[PBE+D3(BJ)] Sb2SeTe2 (R3m), sheet, 1 layer: computed smallest direct gap = 0.952 eV [lab value: bulk Sb2SeTe2 (R-3m): band gap 0.34 eV (296 K, optical transmission)]
[r²SCAN+D3(BJ)] ScAlO3 (scandium orthoaluminate) (R3c), (11-20) face, t_film = 5.1 Å: computed smallest direct gap = 4.166 eV
[DFT-LDA] ordered MoS1.5Se0.5 (Pm): computed smallest direct gap = 1.512 eV
[r2SCAN meta-GGA] ordered PtS0.5Se1.5 (Pm), two-dimensional (2D) nanosheet, N = 2 layers: computed smallest direct gap = 0.990 eV
[HSE06@PBE] InGaPAs (Cm), (010) face, t_film = 4.1 Å: computed smallest direct gap = 2.578 eV
[HSE06@PBE] CaF2 (calcium difluoride), thin film exposing the (111) face, approximately 13 Å thick, with Br on the outermost F sites: computed smallest direct gap = 5.410 eV
[LAK] AgP2 (silver diphosphide) (P21/c): computed smallest direct gap = 1.118 eV
[PBE0@PBE] 2H-stannic sulfide (P-3m1), two-dimensional (2D) nanosheet, N = 4 layers: computed smallest direct gap = 3.038 eV [lab value: bulk SnS2 (CdI2 type (C6), P-3m1): smallest direct gap 2.88 eV (direct transition, optical absorption)]